Crystal  Symmetry  Case  Theory  Remark  Result  experimental value
HfZr  Pm-3m  -  SCAN  -  ΔHf 0.14 eV per atom  -
MnP-type GePd  Pnma, orthorhombic  -  SCAN  doubtful: it includes the strain energy of another functional's geometry  ΔHf -0.52 eV per atom  -
Hf2N5W3  R-3m, rhombohedral  in the Hf2Nb3N5 lattice  GGA-PBEsol  doubtful  density of states N(E) averaged over approximately EF ± 0.2 eV 0.453 states/eV per atom  -
AlAs6Ga3In2  P1, triclinic  under biaxial strain of +2.4% in the (001) plane  PET-OMAD-S (machine-learned potential)  -  energy difference ΔE with respect to the unstrained lattice 11.03 meV/atom; mean biaxial stress (tension positive) 2.920 GPa  -
F10NaNi2Ti  Fdd2, orthorhombic  -  PBE+U  -  magnetic moment 0.21 Bohr magnetons per atom  -
O2Si  P6_422, hexagonal  (0001)-plane biaxial strain: +1.6%, cell clamped out of plane  GGA-PBEsol  without LO-TO splitting  top zone-centre optical mode 1143 cm^-1  unstrained O2Si (P42/mnm): highest zone-centre phonon 966.2 cm⁻¹ (Raman)
LaBiFe2O6  R3  -1.6% biaxial strain in the (0001) plane  HSE  -  calculated band gap 2.33 eV  unstrained LaBiFe2O6 (orthorhombic perovskite, Pnma): band gap 2.17 eV (ceramic, UV-Vis-NIR diffuse reflectance)
Hf3Ta2  P3m1  -  DFT-LDA  -  density of states N(E) averaged over approximately EF ± 0.2 eV 1.361 states/eV per atom  -
AgAlCdSc  F-43m, cubic  -  PET-OMat-S (machine-learned potential)  -  Voigt–Reuss–Hill shear modulus 24.10 GPa; Young's modulus (Voigt–Reuss–Hill average) 65.17 GPa; stiffness matrix element C11 84.73 GPa; stiffness matrix element C12 67.80 GPa; stiffness matrix element C44 46.92 GPa; Poisson's ratio from the Hill-averaged bulk and shear moduli 0.352  -
MoSTe  R3m, rhombohedral  under biaxial strain of +3% in the (0001) plane  PBE+D3(BJ)  -  calculated band gap 0.17 eV  -
tetragonal LaNbO4  -  at 3 gigapascals  r2SCANh  -  calculated min. direct gap 5.591 eV  LaNbO4 (monoclinic fergusonite, C2/c) at ambient pressure: band gap 4.35 eV (powder, UV-vis diffuse reflectance)
CO6Sn2  C222, orthorhombic  -  r2SCAN+D3(BJ)-ATM  doubtful  hole effective mass mh* harmonically averaged over directions 5.161 m_e  -
CInNbTi  P6_3mc, hexagonal  -  SevenNet-0 (machine-learned potential)  -  Voigt–Reuss–Hill shear modulus 47.71 GPa; Young's modulus (Voigt–Reuss–Hill average) 127.9 GPa; stiffness matrix element C11 192.1 GPa; stiffness matrix element C12 95.28 GPa; stiffness matrix element C13 103.9 GPa; stiffness matrix element C33 215.8 GPa  -
CdCo2O3  C2/m, monoclinic  -  GGA-PBE  -  average volume per atom 10.7 A^3/atom  -
Fe2PdPt  P4/mmm, tetragonal  under biaxial strain of -3% in the (100) plane  r²SCAN  -  density of states N(E) averaged over approximately EF ± 0.2 eV 0.552 states/eV per atom; Fermi velocity averaged over the Fermi surface 4.722 10⁵ m/s; spin polarisation of the electronic states near the Fermi level -57.61 %; largest local spin magnetic moment μ_spin 3.163 μB  -
Ga3InP4  Amm2, orthorhombic  -  SevenNet-0 (machine-learned potential)  without LO-TO splitting  top zone-centre optical mode 344 cm^-1  -
Ag2Mn3NiO8  P6_3mc, hexagonal  -  PBE+U  -  largest local spin magnetic moment μ_spin 3.380 μB  -
AlAsB3N3  P3m1, trigonal  at 4 gigapascals  PBE+D3(BJ)  -  density of states N(E) averaged over approximately EF ± 0.2 eV 0.192 states/eV per atom  -
Ba2LaFe3O9  P-3m1  at 10 GPa  SCAN  -  density of states N(E) averaged over approximately EF ± 0.4 eV 0.234 states/eV per atom; spin polarisation of the electronic states near the Fermi level -22.66 %; largest local spin magnetic moment μ_spin 3.273 μB  -
TaNbV4  F-43m  -  r²SCAN  -  density of states N(E) averaged over approximately EF ± 0.2 eV 1.510 states/eV per atom  -
Pb2TiMnO6  P4/mmm  -  DFT-LDA  doubtful: it includes the strain energy of another functional's geometry  ΔHf -2.16 eV per atom  -
AlGa2N6Sc3  Cm, monoclinic  (100)-plane biaxial strain: +1.6%, cell clamped out of plane  GGA-PBE  -  hole effective mass mh* harmonically averaged over directions 0.817 m_e; energy difference ΔE with respect to the unstrained lattice 7.470 meV/atom; mean biaxial stress (tension positive) 5.665 GPa  -
Hf3O8Zr  P1, triclinic  under biaxial strain of +1.5% in the (001) plane  GW (G0W0 from PBE)  -  calculated min. direct gap 5.916 eV  -
Al2F6KMo  Fm-3m, cubic  -  GGA-PBE  -  calculated density 2.671 g cm⁻³; average nearest-neighbor distance 2.333 Å; unit-cell parameter a 9.100 Å; average of the 12 shortest interatomic distances from the Al site 3.225 Å  -